First-principles data

1. SiO2 in #9: Vashishta (force field) mean atomic volume 14.4 Å^3/atom [experimental value: volume 14.74 Å³/atom (diffraction)]
2. Al5AsP2Sb2 in #1: LDA (remark: doubtful: it includes the strain energy of another functional's geometry) ΔH_mix relative to Al5As3Sb2 (C2) and Al5P3Sb2 (C2) 0.715 meV/atom
3. Al4TeSeS2, ultrathin sheet: r²SCAN (remark: doubtful) electron affinity (EA) 3.78 eV
4. IrO2 in #136, Ga at the Ir position, under +0.75% of biaxial strain in the (001) plane, 25% Ga: PBEsol lattice constant a 4.518 angstrom, unit cell dimension c 3.113 angstrom, average distance from the impurity site to the 6 nearest atoms 1.983 angstrom, atomic volume change ΔΩ/Ω0 -1.127 %
5. β-GaSe in P63/mmc, sheet, 1 layer: SCAN (remark: doubtful: it includes the strain energy of another functional's geometry) ΔEf -0.62 eV per atom
6. AgAl in #187, (11-20) face, 5.9 Å film: PET-MAD-S 1.6 (machine-learned potential) γ_surf 0.98 J m⁻²
7. hcp Sc in P63/mmc, (0001) surface, 5.1 Å film: rSCAN (remark: doubtful: it includes the strain energy of another functional's geometry) γ_surf 1.27 J m⁻²
8. Be2Cu in Fd-3m, Zn substituting for Cu, 1 in 8: revPBE D(E) averaged from about 0.4 eV below to about 0.4 eV above EF 0.169 states/eV per atom